DFT results

formula	space group	case	method	result	lab value
monoclinic C$_7$H$_6$N$_2$	P2$_1$, no. 4	1.5 GPa	DFT (LDA)	calculated minimum direct band gap 3.397 eV	-
orthorhombic chromium monoselenide	Cmcm, no. 63	-	hybrid DFT (HSE06)	calculated energy band gap 0.00 eV	-
Ca3Ag2Sn2As4	P-3m1	+0.5% biaxial strain in the (0001) plane	r2SCAN+rVV10	DOS near E$_F$ (about ±0.4 eV) 0.133 states/eV per atom; ΔE vs. the undeformed cell 0.533 meV per atom; half-trace of the in-plane stress tensor (compression negative) 0.734 GPa	-
tetragonal GaNi$_5$Se$_2$	I4/mmm, no. 139	ε$_{biax}$ = -2% in the (001) plane	vdW-DF-cx	DOS near E$_F$ (about ±0.2 eV) 0.490 states/eV per atom	-
orthorhombic N$_2$Sc$_4$Te$_3$	Pnma, no. 62	+1.5% uniaxial deformation along [100]	DFT (r2SCAN)	calculated minimum direct band gap 1.280 eV	-
2Ha-tantalum(IV) selenide	-	-2% uniaxial deformation along [11-20]	HISS+SOC	calculated energy band gap 0.00 eV	unstrained TaSe2 (P63/mmc): band gap = 0 eV (a metal, no gap)
tetragonal B$_2$Co$_2$La	I4/mmm, no. 139	constrained to the LaTi$_2$B$_2$ lattice	OFR2	DOS near E$_F$ (about ±0.2 eV) 0.867 states/eV per atom	-
low-temperature monoclinic barium bismuth oxide	P2$_1$/c, no. 14	ε$_{biax}$ = +1% in the (001) plane	hybrid DFT (HSE06)	calculated minimum direct band gap 1.748 eV	-
monoclinic BaCa$_4$Se$_2$Te$_3$	Cm, no. 8	ε$_{biax}$ = -1.2% in the (010) plane	DFT-PBEsol	mean atomic volume 30.3 Å³ per atom	-
TiAl5TaRe2	Cm	-	DFT (LDA)	calculated energy band gap 0.00 eV	-
CsLaGe2O6	P4/mmm	-	DFT-PBEsol	mean atomic volume 11.9 Å³ per atom	-
triclinic CH$_8$N$_4$O$_4$Te	P-1, no. 2	-	rVV10	direction-averaged hole mass m$_h$ (harmonic mean) 2.771 m₀; Hill shear modulus 7.64 GPa; Young's modulus E in the Hill approximation 20.12 GPa; ν$_{VRH}$ 0.316	-